1. Mg3N2 [Ia-3], In substituting for Mg, 1 in 24: optPBE-vdW theoretical largest spacing between adjacent energy levels near the Fermi level 1.278 eV, theoretical energy separation between the highest filled and lowest empty states 0.000 eV; vs experiment: undoped Mg3N2 (Ia-3): band gap = 2.8 eV
2. Zn3S2Se [Pm], neutral S vacancy (site 1 of 4), 24-atom cell: HSE12 theoretical largest spacing between adjacent energy levels near the Fermi level 2.414 eV, theoretical energy separation between the highest filled and lowest empty states 2.414 eV
3. LiBa₄Sb₃O₁₂ [Im-3m], Y(Ba), 1 in 8: GGA-PBEsol theoretical largest spacing between adjacent energy levels near the Fermi level 1.717 eV, theoretical energy separation between the highest filled and lowest empty states 0.000 eV
4. CsScMnBr₆ [P312], Cl(Br), 16.7% Cl: HSE theoretical largest spacing between adjacent energy levels near the Fermi level 4.110 eV, theoretical energy separation between the highest filled and lowest empty states 4.110 eV, net spin magnetisation per cell 5 μ_B, largest single-site spin moment (m_max) 4.625 μ_B
5. MgSe [Pmmn], Ag(Mg) (site 2 of 2), 1 in 24: GGA-PBEsol theoretical largest spacing between adjacent energy levels near the Fermi level 1.858 eV, theoretical energy separation between the highest filled and lowest empty states 0.174 eV; vs experiment: undoped MgSe (zincblende, F-43m): band gap = 4.0 eV
6. ordered Cd₂Ge₀.₅Si₀.₅O₄ [P2/m]: HSE theoretical largest spacing between adjacent energy levels near the Fermi level 2.406 eV, theoretical energy separation between the highest filled and lowest empty states 2.406 eV
7. 6H-ZnS [P63mc]: DSH theoretical largest spacing between adjacent energy levels near the Fermi level 3.954 eV, theoretical energy separation between the highest filled and lowest empty states 3.954 eV; vs experiment: band gap = 3.84 eV (6H)
8. Mg₃CdZn₃O₇ [Cm]: HSEsol theoretical largest spacing between adjacent energy levels near the Fermi level 2.756 eV, theoretical energy separation between the highest filled and lowest empty states 2.756 eV